DFT (PBEsol) gives Te3MoO12 in P4/mmm a volume of 13.5 Å³/atom.

DFT (PBEsol) gives CdMg2ZnS3Se in Cm (+2.4% biaxial strain in the (001) plane, other dimensions held) a hole mass (harmonic mean over directions) of 0.461 m_e, an energy relative to the unstrained cell of 9.567 meV/atom and a mean in-plane stress, positive in tension of 2.836 GPa.

PET-OMat-S (machine-learned potential) predicts that Li4SiGeO6 in Cm, No. 8 (ε_[001] = +2.4%, uniaxial) has a volume of 10.7 Å³/atom.

RPBE gives Ti2TaVSi4 in Pmmm, No. 47 (ε_[100] = +2.4%, uniaxial) a density of states within about 0.2 eV of the Fermi level of 0.595 states/eV per atom.

PBE+U predicts that Ni5CrO8 in R-3m, No. 166 has a lattice constant a of 5.852 Å and a lattice constant c of 14.73 Å.

DFT (PBEsol) gives Sc3Y2N5 in I4/mmm a density of 5.072 g/cm³, a mean distance to the nearest neighbour of 2.238 Å, a lattice constant a of 3.294 Å, a lattice constant c of 23.10 Å and a mean distance from the Y site to its 6 nearest neighbours of 2.365 Å.

DFT (PBE) predicts that an atomically thin sheet of tungsten disulfide has a computed smallest direct gap of 1.817 eV.

DFT (PBEsol) predicts that SnO2 in C2221 (remark: without LO-TO splitting) has a top optical phonon of 908 cm-1. When SnO2 (rutile, P42/mnm) is measured, the highest zone-centre phonon is 779.2 cm⁻¹ (powder, Raman).

DFT (PBEsol) predicts that Hf2Ge3O10 in C2/m, No. 12 has a density of 7.619 g/cm³, a mean distance to the nearest neighbour of 1.918 Å, a lattice constant a of 9.830 Å, a lattice constant b of 5.014 Å, a lattice constant c of 7.625 Å and a β of the conventional cell of 121.5 °.

DFT (PBE) gives Ga2ScAlO6 in R3, No. 146 an energy of formation of -2.51 eV/atom.

DFT (PBEsol) predicts that Pb2HfZrO6 in P4/mmm, No. 123 (pressurized to 4 GPa) (remark: doubtful) has a hole mass (harmonic mean over directions) of 0.447 m_e.

rigid-ion Morse (force field) gives ZnO in F-43m (+1.6% uniaxial strain along [111]) an energy relative to the unstrained cell of 1.704 meV/atom and a uniaxial stress, positive in tension of 2.970 GPa.

HSE06 hybrid DFT gives Ge3Si5 in R3m, No. 160 (at the lattice parameters of Sn3Si5) a computed smallest direct gap of 0.595 eV.

PBE0@PBE gives yttrium zirconate in Fd-3m, No. 227 ((001) plane strained biaxially by -2.4%) a computed smallest direct gap of 5.175 eV.

DFT (PBE) predicts that SrPbTi2O6 in Imm2 (+1.5% uniaxial strain along [001]) has a mean electron mass of 0.87 m_e.

DFT (PBE) gives MnSnSe3 in R3, No. 146 (AFM, alternating (0001) planes) a density of states within about 0.2 eV of the Fermi level of 0.411 states/eV per atom, a spin polarisation near the Fermi level of -30.34 %, a largest spin moment on one atom of 4.043 μB and an energy relative to the ferromagnetic start of 47.65 meV per Mn atom.